Computed values

* rhombohedral SnSi3 [#160]: DFT (PBEsol) softest optical mode frequency at q = 0 (negative if unstable) 73.35 cm⁻¹
* hexagonal MoReS2Se2 [#187]: r2SCAN+D3(BJ) ΔHf -0.57 eV per atom
* L10 MnGa [#123], under biaxial strain of +1.5% in the (001) plane, other dimensions fixed: DFT (PBEsol) computed Eg 0.00 eV
* body-centered cubic Au: DFT (PBE) volume per atom 18.0 Å³/atom [lab value: Au (Fm-3m): volume 16.88 Å³/atom (293 K, diffraction)]
* D022 HfAl3 [#139]: SCAN computed Eg 0.00 eV
* LaTe2 [P63/mmc]: PBE+D3(BJ) volume per atom 36.2 Å³/atom [lab value: LaTe2 (P4/nmm): volume 31.74 Å³/atom (diffraction)]
* rhombohedral NiBi2SiO6 [#146]: PBEsol0 computed Eg 5.13 eV
* tetragonal Ba2ZrPbO6 [#123], under biaxial strain of +2.4% in the (001) plane, other dimensions fixed: DFT (PBEsol) electron effective mass m* 0.18 m_0
* rhombohedral InAl4P2As3 [#160], -1% axial strain in the [0001] direction: DFT (PBEsol) volume per atom 22.7 Å³/atom
* TlI-type SnS: HSE06@PBE computed Eg 0.66 eV [lab value: SnS (orthorhombic, Pnma): band gap 1.09 eV (300 K)]
* tetragonal Sn3GeO8 [#121], +2.4% (001) biaxial strain: PET-MAD-S 1.6 (machine-learned potential) volume per atom 11.2 Å³/atom
* 2H-WSe2, under 1.5 GPa pressure: GW (G0W0 from PBE) computed Eg 1.12 eV [lab value: WSe2 (P63/mmc) at ambient pressure: band gap 1.21 eV (indirect, bulk)]